Computed values

| compound | symmetry | system | theory | remark | result | experiment |
|---|---|---|---|---|---|---|
| bixbyite-type ferric oxide | - | - | r²SCAN+U | - | ΔH_f -1.66 eV/atom | Fe2O3 (R-3c): formation enthalpy = -825 kJ/mol, or -1.71 eV/atom (dehydrated at 400 C) |
| CsAgMoS4 | I-4 | (130) surface | r²SCAN+rVV10 | - | E_surf 0.26 J/m² | - |
| Cu3GaO6 | Pna2_1 | - | r2SCAN meta-GGA | - | density 6.00 g/cm³; atomisation energy per atom 4.05 eV/atom | - |
| Cs2AuBi | Cmcm | - | HSE06 hybrid DFT | - | theoretical direct band gap 0.97 eV | - |
| ordered MgTe0.8S0.2 | I-4m2 | - | r²SCAN+rVV10 | - | density 3.57 g/cm³; energy relative to competing phases 38 meV per atom; atomisation energy per atom 3.34 eV/atom | - |
| CrIr2MoO10 | P1 | - | r2SCAN meta-GGA | - | ΔH_f -1.37 eV/atom | - |
| MoCrRh5Pt | Amm2 | - | r2SCAN meta-GGA | - | maximum atomic magnetic moment μ_max 2.75 μ_B; magnetic polarization J 0.00 T; absolute spin polarisation at the Fermi level 0.00 %; magnetic energy difference ΔE = E_other − E_FM (lowest-energy other order) -40 meV per magnetic atom | - |
| BaFe2GeSe6 | P-1 | - | r2SCAN meta-GGA | - | density 4.69 g/cm³; energy relative to competing phases 26 meV per atom; atomisation energy per atom 3.83 eV/atom; density of states at the Fermi level 0.24 per eV per atom | - |
| ZnPtO2 | Pbcm | - | r2SCAN meta-GGA | - | cell volume per atom 11.9 Å^3/atom | - |
| Sc3GaO4 | P-1 | - | r2SCAN meta-GGA | - | density 4.34 g/cm³; energy relative to competing phases 87 meV per atom; atomisation energy per atom 6.50 eV/atom; density of states at the Fermi level 0.07 per eV per atom | - |
| Y2Pt3Si | Pc | - | r2SCAN meta-GGA | - | density 11.38 g/cm³; energy relative to competing phases 24 meV per atom; atomisation energy per atom 6.27 eV/atom; density of states at the Fermi level 0.34 per eV per atom | - |
| cubic Laves phase NbCo2 | - | - | r2SCAN meta-GGA | - | maximum atomic magnetic moment μ_max 1.60 μ_B; magnetic polarization J 1.00 T; absolute spin polarisation at the Fermi level 4 %; magnetic energy difference ΔE = E_other − E_FM (lowest-energy other order) 67 meV per magnetic atom | - |
| α-PbO2-type germanium dioxide (001) | - | - | r2SCAN meta-GGA | - | E_surf 1.53 J/m² | - |
| TlBaF5 | P2_12_12_1 | - | r²SCAN+rVV10 | - | cell volume per atom 14.5 Å^3/atom | - |
| MoAl4C3 | P6_3/mmc | - | r2SCAN meta-GGA | - | cell volume per atom 12.4 Å^3/atom | - |
| Co2Zn3Sb4 | C2/m | - | r²SCAN+rVV10 | - | density 7.67 g/cm³; energy relative to competing phases 123 meV per atom; atomisation energy per atom 2.91 eV/atom; density of states at the Fermi level 0.14 per eV per atom | - |
| LiMo2O4 | Cc | - | r²SCAN+U | not an altermagnet | transport spin polarization for the optimal current direction 0.00 %; largest altermagnetic splitting between spin-up and spin-down bands 0.00 eV; avg. altermagnetic splitting ΔE_avg 0.000 eV | - |
| As2TeSeS | Cc | - | HSE06 hybrid DFT | - | theoretical bandgap 1.14 eV | - |
| CsTlGe2Te3 | P2_13 | - | r²SCANh | - | theoretical bandgap 2.01 eV | - |
| SrY2F8 | C2/m | - | r²SCAN+rVV10 | - | density 4.85 g/cm³; energy relative to competing phases 26 meV per atom; atomisation energy per atom 6.07 eV/atom | - |
| tellurium dioxide (TeO2) | I-42d | (213) surface plane | r²SCAN+D4 | - | E_surf 0.46 J/m² | - |
| NdCoSb2 | P4/nmm | - | r2SCAN meta-GGA | - | bulk modulus 74 GPa | - |
| perovskite calcium manganite | Pnma | - | SCAN | - | theoretical direct band gap 1.70 eV | optical gap = 1.55 eV (at room temperature, from the onset of optical conductivity) |
| Ba3GaTiN4 | P-1 | - | r2SCAN meta-GGA | - | cell volume per atom 20.1 Å^3/atom | - |